Computed values

CsKSn2F6 (Fm-3m, cubic) | r2SCAN meta-GGA | magnetic moment per atom: 0.0 μB/atom
LiRh6Ga (Cmmm, orthorhombic) | DFT (PBE) | average volume per atom: 14 Å³/atom
TlLu6Sc5O18 (P1, triclinic) | HSE06 hybrid DFT | bandgap calculated with spin–orbit coupling (SOC): 4.66 eV | density ρ: 7.94 g cm⁻³ | decomposition energy (negative if stable): 68 meV per atom
Co2V3O10 (P-1, triclinic) | r2SCAN meta-GGA | formation energy from the elements: -2.0 eV/atom
beta-GaO(OH) | HSE06 hybrid DFT | formation energy from the elements: -1.6 eV/atom; vs expt.: GaO(OH) (Pnma): formation enthalpy = -705.1 kJ/mol (powder, from solubility measurements and heat-capacity entropy)
KFe2SbO5 (P3, trigonal) | r2SCAN+U | average volume per atom: 15 Å³/atom
Li2WO4·H2O (Pna21) | r2SCAN+rVV10 | calculated minimum direct energy gap: 5.50 eV
HgAl2S4 (I-4) | HSE06 hybrid DFT | calculated minimum direct energy gap: 3.28 eV
Sr2CoN2 (I4/mmm, tetragonal) | r2SCAN+rVV10 | site magnetic moment (max.): 2.05 Bohr magnetons | saturation magnetisation μ_0M_s: 0.00 T | energy of the lowest non-ferromagnetic order relative to the ferromagnetic state: -11 meV per magnetic atom
NaFePO4 (Cmcm) | r2SCAN+U | magnetic moment per atom: 0.0 μB/atom
KMnWBr6 (P2221, orthorhombic) | r2SCAN+U+rVV10 | magnetic moment per atom: 0.0 μB/atom
CaNi3Mn4O12 (Im-3) | r2SCAN meta-GGA | site magnetic moment (max.): 2.40 Bohr magnetons | saturation magnetisation μ_0M_s: 0.38 T | energy of the lowest non-ferromagnetic order relative to the ferromagnetic state: -76 meV per magnetic atom
Ba4Co2Ti2O11 (I4/mmm, tetragonal) | r2SCAN meta-GGA | magnetic moment per atom: 0.0 μB/atom
Cs3PO4 (I-42m, tetragonal) | r2SCAN meta-GGA | magnetic moment per atom: 0.0 μB/atom
LuCl3 (R-3c, rhombohedral) | r2SCAN+rVV10 | average volume per atom: 26 Å³/atom
Li6UN4 (P-42m, tetragonal), no spin | DFT (PBE) | density ρ: 4.43 g cm⁻³ | energy of cohesion: 3.91 eV/atom
MnVO(AsO4) (C2/c) | a study of an altermagnet's splitting in HSE06 (with r2SCAN's k-mesh correction) (remark: from a coarse k-mesh) | average altermagnetic spin splitting (HSE06): 0.065 eV
Rb2Sr2NF3 (R-3m, rhombohedral) | r2SCAN+rVV10 | magnetic moment per atom: 0.0 μB/atom
V6Ge2C (C2/m, monoclinic) | r2SCAN meta-GGA | density ρ: 6.71 g cm⁻³ | energy of cohesion: 5.23 eV/atom | density of states at the Fermi level: 0.467 per eV per atom
VF3 (R-3c, rhombohedral) | a test of r2SCAN+U+rVV10's magnetic order (no splitting calculated) | average altermagnetic spin splitting (HSE06): 0.000 eV
La5Ni2Sn (Fmmm, orthorhombic) | r2SCAN meta-GGA | formation energy from the elements: -0.4 eV/atom
Ra2BiI (Fd-3m, cubic) | r2SCAN+rVV10 | calculated bandgap: 1.1 eV
Cr3MoS6 (R-3, rhombohedral) | r2SCAN meta-GGA | average volume per atom: 18 Å³/atom
RbPb2Br5 (I4/mcm, tetragonal) | r2SCAN+rVV10 | density ρ: 5.88 g cm⁻³ | decomposition energy (negative if stable): -22 meV per atom | energy of cohesion: 3.13 eV/atom
LiAgPdI6 (C2/c, monoclinic) | r2SCAN+rVV10 | average volume per atom: 32 Å³/atom
LiMn4AsTe3 (P2221, orthorhombic) | r2SCAN+rVV10 | density ρ: 4.91 g cm⁻³ | decomposition energy (negative if stable): 29 meV per atom | energy of cohesion: 3.49 eV/atom
Cu4Co5O9 (P1, triclinic) | r2SCAN+U (remark: the magnetic order is undecided) | site magnetic moment (max.): 0.85 Bohr magnetons
Ta3B8 (Cmmm) | r2SCAN meta-GGA | magnetic moment per atom: 0.0 μB/atom
RbClO3 (R3m, rhombohedral) | rev-vdW-DF2 | magnetic moment per atom: 0.0 μB/atom
Sm4Ni3WO12 (P-1, triclinic) | HSE06 hybrid DFT (remark: 4f moments left out) | magnetic moment per atom: 0.1 μB/atom
Cs2CuIrBr6 (Fm-3m, cubic) | HSE06 hybrid DFT | calculated bandgap: 1.4 eV
PtI4 (Fdd2, orthorhombic) | r2SCAN+rVV10 | density ρ: 6.97 g cm⁻³ | energy of cohesion: 2.44 eV/atom | density of states at the Fermi level: 0.776 per eV per atom; vs expt.: PtI4 (phase not stated): density = 6.064 g/cm³ (298 K), cohesive energy = 2.22 eV per atom (heats of formation)